First-principles data

- MoSb₂O₆(100) slab (P-1), outermost layer Sb, subsurface O and O, from the bulk band edges: DFT-r2SCAN EA 4.13 eV
- BaAgSeF (P4/nmm), (101) surface, ending in Ba over AgF, from the bulk band edges: DFT-r2SCAN EA 1.32 eV
- CrO₂F₂(001) slab (P2₁/c), outermost layer F, subsurface O, from the bulk band edges: r2SCAN+rVV10 EA 6.33 eV
- Cd₃Zn₂TeSe₄(152) slab (Imm2), outermost layer CdZn₂TeSe₃, subsurface Cd₂Se, from the bulk band edges: r2SCAN+rVV10 EA 4.67 eV
- Sr3NiPtO6 (R-3c), (11-20) surface, ending in 2 Sr over 2 O, from the bulk band edges: r2SCAN+U EA 0.25 eV
- TeSeO4 (Cc), (150) surface, ending in Se over O, from the bulk band edges: DFT-r2SCAN EA 3.49 eV
- NiInGaF₆(11-20) slab (P312), outermost layer F, subsurface F, from the bulk band edges: DFT-HSE06 EA 2.43 eV
- SrAl₂SiO₃N₂(011) slab (P2₁2₁2₁), outermost layer O, subsurface SrO, from the bulk band edges: DFT-r2SCAN EA 1.22 eV
- Cs₂NaAl₃F₁₂(01-12) slab (R-3m), outermost layer a half-occupied layer of F, subsurface F, from the bulk band edges: DFT-r2SCAN EA 1.02 eV
- Cs₃(B₁₂H₁₂)Br(11-20) slab (R-3m), outermost layer a half-occupied layer of Cs, subsurface 2 H, from the bulk band edges: DFT-HSE06 EA -0.05 eV
- Ga4Sb3As (P-43m), (100) surface, ending in half a plane of Sb over 2 Ga, from the bulk band edges: DFT-HSE06 EA 4.45 eV
- CuInTeS(101) slab (I2₁2₁2₁), outermost layer Cu, subsurface Te, from the bulk band edges: r2SCAN+rVV10 EA 4.65 eV
- WSiO₅(001) slab (C2/c), outermost layer a half-occupied layer of SiO, subsurface O, from the bulk band edges: DFT-r2SCAN EA 6.12 eV
- B1 CaSe(100) slab, outermost layer CaSe, subsurface CaSe, from the bulk band edges: r2SCAN+rVV10 EA 2.48 eV [experiment: CaSe (Fm-3m): electron affinity = 2.32 eV (temperature dependence of conductivity and thermionic emission)]
- La2Zr2O7 (Cmc21), (100) surface, ending in La2Zr2O7 over La2Zr2O7, from the bulk band edges: DFT-r2SCAN EA 1.15 eV
- Hf2Pd2InSb (I-42d), (101) surface, ending in half a plane of Pd over HfSb, from the bulk band edges: DFT-r2SCAN EA 3.70 eV
- cubic perovskite KMnF3 (Pm-3m), (210) surface, ending in MnF2 over KF, from the bulk band edges: r2SCAN+U EA 0.97 eV
- GaAlSb2 (I-42d), (101) surface, ending in half a plane of Sb over Ga, Sb and Al, from the bulk band edges: DFT-HSE06 EA 3.42 eV
- YPSe₃S(011) slab (P-1), outermost layer Se (out of YSe), subsurface Se, P, Y (out of YSe) and S, from the bulk band edges: r2SCAN+rVV10 EA 4.58 eV
- Ag₂CuFeF₇(20-1) slab (C2/c), outermost layer a half-occupied layer of F, subsurface F and F, from the bulk band edges: r2SCAN+U EA 5.08 eV
- Hg₃ZrS₂Cl₆(100) slab (P2₁/c), outermost layer SCl, subsurface 3 Hg, from the bulk band edges: r2SCAN+rVV10 EA 4.17 eV
- Tl₂Sn₂S₃(100) slab (C2/c), outermost layer S, subsurface TlSn, from the bulk band edges: DFT-HSE06 EA 3.77 eV
- SrMnIrO₆(0001) slab (P312), outermost layer a half-occupied layer of Sr, subsurface 3 O, from the bulk band edges: DFT-HSE06 EA 2.59 eV
- Ba₃Zn₅In₂O₁₁(110) slab (F-43m), outermost layer ZnO₂ (out of Zn₃InO₆), subsurface 2 Ba, O, Zn₂InO₄ (out of Zn₃InO₆) and Ba₂Zn₄In₂O₈, from the bulk band edges: DFT-HSE06 EA 2.70 eV